| Compound | Symmetry | System | Theory | Result | experiment |
|---|---|---|---|---|---|
| ordered In0.5Al0.5P0.25As0.75 | R3m, rhombohedral | - | r2SCAN+D3(BJ)-ATM | calculated E_g (direct) 1.272 eV | - |
| SnCdPb2Te4 | R3m, rhombohedral | +2% [0001] uniaxial strain | DFT (r2SCAN) | calculated E_g (direct) 0.974 eV | - |
| ordered Ge0.2Si0.8 | I-4m2, tetragonal | P = 0.5 GPa | GW (G0W0@r2SCAN) | calculated E_g (direct) 1.137 eV | - |
| ordered ZnS0.25Se0.5Te0.25 | I-42m, tetragonal | -1% [001] uniaxial strain | hybrid DFT (HSE06) | calculated E_g (direct) 2.321 eV; strain energy 0.435 meV/atom; axial stress under uniaxial loading (tensile positive) -0.478 GPa | - |
| stannite CCdTS | I-42m, tetragonal | P = 6 GPa | DFT (r2SCAN) | calculated E_g (direct) 0.462 eV | Cu2CdSnS4 (tetragonal, I-42m) at ambient pressure: band gap = 1.39 eV |
| HfS3 | P21/m | +2% uniaxial strain along [100] | rVV10 | calculated E_g (direct) 1.202 eV | HfS3 (monoclinic ZrSe3-type, P21/m): smallest direct gap = 2.3 eV (nanostructure, UV-vis-NIR absorption) |
| Sn2SrBr5Cl | Cm, monoclinic | in the SrPb2Br5Cl lattice | B1WC | calculated E_g (direct) 3.689 eV | - |
| YKFr2I6 | Fm-3m, cubic | in the Fr2KYBr6 lattice | RS-DDH | calculated E_g (direct) 4.950 eV | - |